First-principles data

Formula, Symmetry, Method, E_form [eV per atom], experimental value
FeGa3, P42/mnm, r²SCAN, -0.10, "formation enthalpy = -99.2 kJ/mol (powder, 298 K, direct synthesis calorimetry)"